DFT results

PBE predicts that Ru3Zr [Pm-3m] has a calculated Eg of 0.0 eV.
HSE06@PBE gives rock-salt SSr [Fm-3m] (+4.5% biaxial strain in the (111) plane) a calculated Eg of 3.4 eV. As measured, unstrained SSr (face-centred cubic, Fm-3m) has a band gap of 4.3 eV.
r2SCAN+D4 predicts that GaSb has a calculated Eg of 0.5 eV. In the lab, it shows a band gap of 0.67 eV (direct).
HSE06@PBE predicts that normal spinel Mg2O4Sn has a calculated Eg of 3.7 eV.
GW (G0W0@PBE) predicts that TiNiSi [F-43m] (-1.2% uniaxial strain along [001]) has a calculated Eg of 1.1 eV.
LDA gives MgZn2O3 [I4/mmm] (-2.25% uniaxial strain along [001]) a calculated Eg of 1.8 eV. Experimentally, MgZn2O3 (alloy, P63mc) has a band gap of 3.99 eV (film, optical transmission).
GW (G0W0@PBEsol) predicts that Mg2O6SiTi [R3] has a calculated Eg of 6.0 eV.
HSE06@PBE predicts that A-La2O3 (+2.4% biaxial strain in the (0001) plane, other dimensions held) has a calculated Eg of 5.6 eV. As measured, unstrained La2O3 (P-3m1) has a band gap of 5.34 eV (optical spectra).
PBEsol+SOC predicts that zinc-blende CdSe [F-43m] has a calculated Eg of 0.4 eV. In experiments on CdSe (F-43m), the band gap is 1.7 eV (zincblende, 300 K).
PBEsol predicts that CaO (+1.6% uniaxial strain along [111]) has a calculated Eg of 3.5 eV. In experiments on unstrained CaO (Fm-3m), the band gap is 6.9 eV (direct, optical).
PBEsol predicts that otavite (CCdO3) [R-3c] has a calculated Eg of 2.8 eV.
PBE0@PBE predicts that β-SrCN2 [R-3m] has a calculated Eg of 5.1 eV.
LDA gives ScNi2Sn [Fm-3m] (on the lattice of ScPd2Sn) a calculated Eg of 0.0 eV.
PBEsol gives InB3N4 [P-43m] a calculated Eg of 3.4 eV.
GW (G0W0@PBEsol) gives β-CSi (+2% biaxial strain in the (110) plane) a calculated Eg of 2.0 eV. When unstrained CSi (3C, F-43m) is measured, the band gap is 2.4 eV (indirect, low temperature).
GW (G0W0@PBE) gives NaCl-type SeSr (+3% biaxial strain in the (001) plane, other dimensions held) a calculated Eg of 3.6 eV. Experiment gives unstrained SeSr (NaCl structure, Fm-3m) a band gap of 3.81 eV (2 K, indirect, X-Gamma).
PBEsol predicts that CdSSeZn [R3m] has a calculated Eg of 1.0 eV. In experiments on Cd0.5Zn0.5S0.5Se0.5 (wurtzite, P63mc), the band gap is 2.43 eV (film, 300 K, optical transmission).
LDA gives AsGaInP [R3m] a calculated Eg of 0.3 eV.
r2SCANh gives PbS [P63/mmc] a calculated Eg of 0.4 eV. In the lab, PbS (Fm-3m) shows a band gap of 0.41 eV (powder, diffuse reflectance).
GW (G0W0@LDA) gives ClTl [Fm-3m] a calculated Eg of 4.0 eV. Measurements on ClTl (cubic, Pm-3m) find a band gap of 3.2 eV.
HSE06@PBE gives AlInN2 [R-3m] a calculated Eg of 3.1 eV. Experimentally, Al0.5In0.5N (alloy, wurtzite, P63mc) has an optical gap of 2.56 eV (film, sputtered on sapphire, degenerate n-type 10^20-10^21 cm-3, Burstein-Moss shifted).
PBEsol predicts that InN2Sc [P4/mmm] (-1% biaxial strain in the (001) plane) has a calculated Eg of 0.6 eV.
PBE0@PBE gives HfSnO4 [I41/amd] a calculated Eg of 4.9 eV.
PW91 predicts that AsBNb2 [P63/mmc] has a calculated Eg of 0.0 eV.